Calculated properties

With an optimally tuned hybrid with spin-orbit coupling, we obtain for Ag2MoO4 (space group Fd-3m, cubic) (structure from r2SCAN relaxation) a computed least direct gap of 4.82 eV. In experiments on it, the optical gap is 3.38 eV (the highest of five samples, the lowest being 3.30 eV, at an unstated temperature, by diffuse reflectance, on a powder).
Calculations on EuBiW2O9 (space group Pnma, orthorhombic) with optB88-vdW yield a volume of 14.3 Å³/atom. Measurements on it find a volume of 13.99 Å³/atom (293 K, diffraction).